| Compound | Symmetry | Theory | Mean atomic volume [Å3/atom] | experiment |
|---|---|---|---|---|
| KNaV4O9·2H2O | C2/c | r2SCAN+U | 13 | volume = 12.74 Å³/atom (293 K, diffraction) |
| InPd<sub>2</sub>O<sub>4</sub> | I4<sub>1</sub>/a | DFT (r2SCAN) | 11 | - |
| AlHfNi<sub>2</sub> | P6<sub>3</sub>/mmc | DFT (r2SCAN) | 14 | - |
| V<sub>2</sub>RuTlO<sub>8</sub> | C2/m | DFT (r2SCAN) | 16 | - |
| BiBaTeO<sub>6</sub> | P312 | DFT (r2SCAN) | 17 | - |
| Ac6AsP5 | C2/m | r2SCAN+rVV10 | 31 | - |
| Be3(PO4)2·2H2O | C2/c | DFT (r2SCAN) | 9 | volume = 9.15 Å³/atom (diffraction) |
| IrMg<sub>2</sub> | I4/mmm | DFT (r2SCAN) | 17 | - |
| AmFr<sub>4</sub>O<sub>5</sub> | C2 | DFT (r2SCAN) | 26 | - |
| YBaK<sub>2</sub>F<sub>8</sub> | I-4m2 | DFT (r2SCAN) | 18 | - |
| Ni2MnS4 | Imma | DFT (r2SCAN) | 16 | - |
| OsCoGd | Imma | DFT (r2SCAN) | 17 | - |
| CaGaSi | P63/mmc | DFT (r2SCAN) | 22 | - |
| C<sub>6</sub>H<sub>7</sub>BrO<sub>4</sub> | P2<sub>1</sub> | r2SCAN+rVV10 | 10 | volume = 10.81 Å³/atom (173 K, diffraction) |
| Sn<sub>2</sub>Ga<sub>4</sub>Sr | C2/c | DFT (r2SCAN) | 23 | - |
| Sn<sub>2</sub>ZrSc | P2/c | DFT (r2SCAN) | 23 | - |